{"formula": "LaPtSn", "sg": "F-43m, no. 216", "case": "using the ThPtSn cell parameters", "xc": "DFT (LDA)", "density of states within about 0.2 eV of the Fermi energy [states/eV per atom]": 1.842, "Fermi velocity averaged over the Fermi surface [10⁵ m/s]": 1.753}
{"formula": "SnTe", "sg": "Pm-3m", "experiment": "SnTe (Fm-3m): shear modulus = 19.7 GPa (ultrasonic pulse echo), Young's modulus = 51.2 GPa (ultrasonic pulse echo), Poisson's ratio = 0.3 (ultrasonic pulse echo)", "xc": "DFT-r2SCAN", "density of states within about 0.2 eV of the Fermi energy [states/eV per atom]": 0.615, "Fermi velocity averaged over the Fermi surface [10⁵ m/s]": 7.611, "G_VRH [GPa]": 9.27, "Hill-averaged Young's modulus [GPa]": 25.90, "relative energy (rocksalt phase = 0) [meV per atom]": 307.3, "νH": 0.397}
{"formula": "Hf2CN", "sg": "P4/mmm", "xc": "DFT-r2SCAN", "density of states within about 0.2 eV of the Fermi energy [states/eV per atom]": 0.206, "Fermi velocity averaged over the Fermi surface [10⁵ m/s]": 9.544}
{"formula": "Ti2CN", "sg": "R-3m", "case": "+0.75% biaxial strain in the (0001) plane", "xc": "AM05", "density of states within about 0.2 eV of the Fermi energy [states/eV per atom]": 0.317, "Fermi velocity averaged over the Fermi surface [10⁵ m/s]": 6.143}
{"formula": "bcc iron", "experiment": "ordered moment = 2.2 μB (for Fe, by neutron scattering)", "xc": "DFT (LDA)", "density of states within about 0.2 eV of the Fermi energy [states/eV per atom]": 0.905, "Fermi velocity averaged over the Fermi surface [10⁵ m/s]": 4.214, "DOS spin polarization near EF [%]": 45.53, "highest spin moment of any atom [μ_B]": 2.191}
{"formula": "AgCuSn2", "sg": "Pnnm, no. 58", "xc": "TPSS", "density of states within about 0.2 eV of the Fermi energy [states/eV per atom]": 0.333}
{"formula": "Nb5CN4", "sg": "R-3m, no. 166", "xc": "WC", "density of states within about 0.2 eV of the Fermi energy [states/eV per atom]": 0.419}
{"formula": "Fe6GaSn", "sg": "P4/mmm, no. 123", "case": "at p = 5 GPa", "xc": "DFT-PBEsol", "density of states within about 0.2 eV of the Fermi energy [states/eV per atom]": 0.544, "DOS spin polarization near EF [%]": -64.72, "highest spin moment of any atom [μ_B]": 2.303}
{"formula": "MoP", "sg": "P-6m2", "case": "-0.75% biaxial strain in the (0001) plane", "xc": "DFT-PBE", "density of states within about 0.2 eV of the Fermi energy [states/eV per atom]": 0.388, "Fermi velocity averaged over the Fermi surface [10⁵ m/s]": 6.239, "strain energy per atom [meV per atom]": 2.040, "average in-plane stress (tensile positive) [GPa]": -2.877}
{"formula": "θ-Ga2Cu", "xc": "DFT-PBE", "density of states within about 0.2 eV of the Fermi energy [states/eV per atom]": 0.346, "Fermi velocity averaged over the Fermi surface [10⁵ m/s]": 10.40}
{"formula": "Ca3HfCAs2", "sg": "P-6m2", "xc": "DFT-PBEsol", "remark": "doubtful", "density of states within about 0.2 eV of the Fermi energy [states/eV per atom]": 0.344}
{"formula": "platinum", "sg": "Fm-3m, no. 225", "xc": "DFT (LDA)", "density of states within about 0.2 eV of the Fermi energy [states/eV per atom]": 1.775, "Fermi velocity averaged over the Fermi surface [10⁵ m/s]": 4.347}
{"formula": "CoCuAl2", "sg": "P4/mmm, no. 123", "case": "at p = 8 GPa", "xc": "DFT-PBEsol", "density of states within about 0.2 eV of the Fermi energy [states/eV per atom]": 0.494, "Fermi velocity averaged over the Fermi surface [10⁵ m/s]": 4.500, "DOS spin polarization near EF [%]": 4.15, "highest spin moment of any atom [μ_B]": 0.167}
{"formula": "CoAg2Cu", "sg": "P-6m2, no. 187", "case": "under biaxial strain of +0.5% in the (0001) plane", "xc": "DFT-PBE", "remark": "doubtful", "density of states within about 0.2 eV of the Fermi energy [states/eV per atom]": 0.700}
{"formula": "S", "sg": "Pm-3m", "xc": "DFT-PBEsol", "density of states within about 0.2 eV of the Fermi energy [states/eV per atom]": 0.439}
{"formula": "In2O2Te", "sg": "I4/mmm, no. 139", "case": "using the Bi2O2Te cell parameters", "xc": "DFT-r2SCAN", "density of states within about 0.2 eV of the Fermi energy [states/eV per atom]": 0.341}